{"formula": "Mg4Ag5Bi", "sg": "P4/mmm, #123", "xc": "DFT-r2SCAN", "density of states within about 0.2 eV of the Fermi level [states/eV per atom]": 0.324}
{"formula": "K2HOCl", "sg": "P21/m, #11", "xc": "DFT-PBEsol", "volume [Å³ per atom]": 21}
{"formula": "La2Sc2In2O", "sg": "I4/mmm, #139", "case": "neutral interstitial H atom, pure-element reservoirs, 35-atom supercell", "xc": "DFT-PBEsol", "defect formation energy [eV]": -0.9}
{"formula": "TaCuZn2", "sg": "P4mm, #99", "case": "(110) face, t_film = 7.9 Å", "xc": "HISS+SOC", "remark": "doubtful: it includes the strain energy of another functional's geometry", "surface energy [J/m²]": 1.9}
{"formula": "Fe2CoNi3", "sg": "Cmmm, #65", "case": "(100) face, t_film = 3.5 Å", "xc": "DFT-PBEsol", "net moment [μB per atom]": 1.6}
{"formula": "La5Ru2Au", "sg": "Fmmm, #69", "case": "neutral Ru monovacancy, pure-element reservoirs, 32-atom supercell", "xc": "DFT-PBEsol", "defect formation energy [eV]": 1.2}
{"formula": "MnHgTe2", "sg": "R-3m", "case": "Ga substituting for Hg, 1 in 7", "xc": "DFT (LDA)", "remark": "doubtful: it includes the strain energy of another functional's geometry", "substitution energy [eV]": 0.0}
{"formula": "rock salt HfN", "xc": "MS-B86bl", "volume [Å³ per atom]": 12, "lab value": "volume = 11.53 Å³/atom (diffraction)"}
{"formula": "Cd3Hg2SeTe4", "sg": "Imm2", "case": "(100) surface, 6.8 Å film", "xc": "DFT-r2SCAN", "ionization potential [eV]": 5.3}
{"formula": "Ba2F2BrI", "sg": "P4mm", "case": "S substituting for Br, 1 in 4", "xc": "DFT-PBEsol", "remark": "doubtful: two programs disagree under PBEsol", "largest spin moment on one atom [μB]": 0.784}
{"formula": "TiNb14Al", "sg": "P4/mmm", "xc": "DFT-HSE06", "density of states within about 0.4 eV of the Fermi level [states/eV per atom]": 1.004}
{"formula": "Ca2MgTe3", "sg": "Immm", "xc": "DFT-r2SCAN", "remark": "doubtful", "mean electron mass [electron masses]": 0.38}